Simulation summary

Task: estimate the PW91 result for CdZnS2 (P3m1) (on the lattice of CdZnSe2).
Answer: hole effective mass (harmonic mean over directions) 0.340 m_0

Task: estimate the PBE+U result for Pb3V2Ge4O14 (P321).
Answer: atomic volume 14 Å³ per atom

Task: estimate the DFT (PBEsol) result for GeN8Si5 (R-3m) (remark: without LO-TO splitting).
Answer: highest phonon wavenumber at q = 0 (without LO–TO splitting) 928 cm⁻¹

As measured, ZnTe (F-43m) has a volume of 28.22 Å³/atom (diffraction).
Q: What does DFT (PBE) give for zinc telluride (ZnTe) (P6422)?
A: The atomic volume is 27 Å³ per atom.

Task: estimate the DFT (PBE) result for gallium aluminum oxide (GaAlO3) (Cm).
Answer: electron band mass 0.31 m_0

Task: estimate the HSE06 hybrid DFT result for Ag3SBr (R3).
Answer: theoretical direct band gap 1.723 eV

Task: estimate the PBE+D3(BJ) result for S7Se3Sn5 (P3m1) (P3m1 chemical order, 30% hetero-pairs).
Answer: atomic volume 23 Å³ per atom

Q: What does DFT (PBEsol) give for NiAl6 (R-3m) (-3.6% biaxial strain in the (0001) plane)?
A: The a is 2.714 Å, the lattice constant c is 47.28 Å, the crystallographic density Dx is 3.645 g cm⁻³, the nearest-neighbor distance averaged over all atoms is 2.602 Å, the minimum distance from Al to its nearest neighbors is 2.453 Å and the maximum distance from Al to its first-shell neighbors is 2.881 Å.

Q: What does DFT (PBE) give for Ag5NiSn2 (Pm) (remark: doubtful: it includes the strain energy of another functional's geometry)?
A: The E_form is 0.0 eV atom⁻¹.

Q: What does PBE0 give for CdHgZnS3 (P3m1) (-3.6% biaxial strain in the (0001) plane)?
A: The theoretical direct band gap is 1.935 eV.

Task: estimate the rev-vdW-DF2 result for Ge2S5Sb2 (P-3m1) (lattice parameters set to Ge2Ga2S5 values).
Answer: nearest-neighbor distance averaged over all atoms 2.602 Å and average Sb-site bond length (3 nearest neighbors) 2.609 Å

Task: estimate the DFT (PBE) result for intermetallic Au3PdSn4 (P2/m) (uniaxial [100] strain of +1%).
Answer: atomic volume 23 Å³ per atom

Task: estimate the DFT (PBEsol) result for intermetallic PtCu4 (R-3m) (biaxial ε∥ = +1%, (0001) plane).
Answer: atomic volume 12 Å³ per atom

Measurements on BaTiO3 (tetragonal, P4mm) find a smallest direct gap of 3.05 eV (single crystal, 298 K, from k^2 extrapolation, optical absorption edge).
Task: estimate the GW (G0W0 from PBE) result for rhombohedral barium titanate.
Answer: theoretical direct band gap 4.742 eV

Task: estimate the DFT (PBEsol) result for Re3N (P-6m2) (+3% biaxial strain in the (11-20) plane).
Answer: out-of-plane strain normal to (11-20) -2.019 %

Q: What does DFT (PBEsol) give for tetratantalum hafnium pentacarbide (HfTa4C5) (C2/m)?
A: The minimum distance from C to its nearest neighbors is 2.214 Å and the maximum distance from C to its first-shell neighbors is 2.264 Å.

Task: estimate the LDA+U result for lithium lanthanum titanium oxide (LiLaTi2O6) (Pmm2) (remark: doubtful).
Answer: electron band mass 0.90 m_0

Task: estimate the HSE06@PBE result for sodium magnesium arsenide (NaMgAs) (P4/nmm).
Answer: theoretical direct band gap 1.745 eV

Q: What does PBE0@PBE give for AsGa2InP2 (Imm2)?
A: The theoretical direct band gap is 2.170 eV.

Task: estimate the MACE-MPA-0 (machine-learned potential) result for intermetallic ScHf2Nb (Pmm2) (biaxial ε∥ = -0.75%, (001) plane).
Answer: atomic volume 21 Å³ per atom

Q: What does r²SCAN+rVV10 give for tungsten tin selenide (WSnSe4) (Pmn21)?
A: The density of states N(E) averaged over approximately EF ± 0.4 eV is 0.363 states/eV per atom.

Task: estimate the DFT (PBEsol) result for tantalum ruthenium oxide (TaRuO4) (Pmn21).
Answer: E_form -2.0 eV atom⁻¹

Task: estimate the DFT (PBEsol) result for C4GeSi3 (P3m1) (biaxial ε∥ = -1.5%, (0001) plane).
Answer: lowest zone-center optical phonon frequency (negative if imaginary) 145.9 cm⁻¹ and average high-frequency dielectric constant 7.306

Task: estimate the DFT (PBE) result for GeHfSi3Ti3 (Pm).
Answer: minimum distance from Ti to its nearest neighbors 2.561 Å and maximum distance from Ti to its first-shell neighbors 2.849 Å